DFT results

Calculations on GaY3N4 (P3m1) with HSE06 yield a computed band gap of 1.73 eV.
With PBE+D3(BJ), we obtain for 1T-platinum diselenide ((0001) in-plane biaxial strain of -1%) a computed band gap of 0.00 eV. Experiment gives PtSe2 (1T, P-3m1) a band gap of 0.62 eV (film, bilayer, scanning tunneling spectroscopy).
With HSE06@PBE, we obtain for NaAu3S2 (No. 12) a computed band gap of 1.88 eV.
With LDA, we obtain for a two-dimensional crystal of Ge2PBr a computed band gap of 1.16 eV.
With mBJ, we obtain for lithium hafnate (Li2HfO3) (No. 12) ((001) in-plane biaxial strain of +2%) a computed band gap of 5.90 eV.
Calculations on CeRu4P12 (No. 204) with HSE06 yield a computed band gap of 0.98 eV. As measured, it has an optical gap of 0.2 eV (filled skutterudite, optical).
With HSE06@PBE, we obtain for KBiF6 (P42/mcm) a computed band gap of 5.22 eV.
With PBE+D3(BJ), we obtain for ordered GaSb0.75P0.25 (No. 215) a computed band gap of 0.00 eV.
Calculations on LiMg2Tl (Fm-3m) with LDA yield a computed band gap of 0.00 eV.
With PBE+D3(BJ), we obtain for InAlNSb (No. 156) a computed band gap of 0.00 eV.
Calculations on Ba2TiSnO6 (No. 25) with r²SCAN yield a computed band gap of 2.63 eV.
With rSCAN, we obtain for a two-dimensional crystal of tungsten disulfide (WS2) (uniaxial Δa/a0 = +1.5%, with a the shortest lattice vector) a computed band gap of 1.76 eV.
With HSE06@PBE, we obtain for wurtzite CdSe (P63mc) a computed band gap of 1.43 eV. In experiments on it, the band gap is 1.7 eV (bulk).
With PBE0@PBE, we obtain for YAlSe3 (No. 155) ((0001) in-plane biaxial strain of -3%) a computed band gap of 2.60 eV.
Calculations on wurtzite BAs (P63mc) (-1.2% biaxial strain in the (0001) plane) with GW (G₀W₀@PBE) yield a computed band gap of 1.77 eV. In the lab, unstrained BAs (cubic, F-43m) shows a band gap of 1.81 eV.
With GW (G₀W₀@PBE), we obtain for TiO2 (P42/nmc) a computed band gap of 3.83 eV. Experimentally, TiO2 (anatase, I41/amd) has a band gap of 3.2 eV (bulk).
Calculations on LiAgSbNi3O8 (No. 160) with PBE yield a computed band gap of 0.00 eV.
Calculations on Nb2TaMoP4 (No. 187) with PBE yield a computed band gap of 0.00 eV.
With HSE06, we obtain for Ga5AlAs6 (R3) a computed band gap of 1.14 eV.
With HSE06@PBE, we obtain for HfWO5 (No. 107) a computed band gap of 3.28 eV.
Calculations on Sc2Ti2O7 (No. 12) with PBE0 yield a computed band gap of 6.11 eV.
Calculations on ilmenite silver antimonate with r²SCAN yield a computed band gap of 0.39 eV. In experiments on it, the band gap is 2.5 eV (ilmenite, ceramic, 300 K, spectroscopic ellipsometry).
Calculations on ordered Si0.75Ge0.25O2 (No. 5) (+3.38% shear deformation between [010] and [001]) with SCAN yield a computed band gap of 5.42 eV.
With GW (G₀W₀@LDA), we obtain for α-magnesium hydride a computed band gap of 5.43 eV.